Computed values

Task: estimate the HSE12s result for LaZnGa2 (R-3m).
Answer: volume 22.1 Å³ per atom

Task: estimate the DFT-PBEsol result for IrSnTe4 (C2/m) (+4.5% uniaxial strain along [001]).
Answer: volume 27.5 Å³ per atom

Task: estimate the BEEF-vdW result for TiPtS2Se2 (P-3m1) (at 3 GPa).
Answer: volume 19.9 Å³ per atom

Experimentally, GeSe (Pnma) has a volume of 22.57 Å³/atom (diffraction).
Task: estimate the r2SCAN+rVV10 result for GeSe (P3m1).
Answer: volume 26.4 Å³ per atom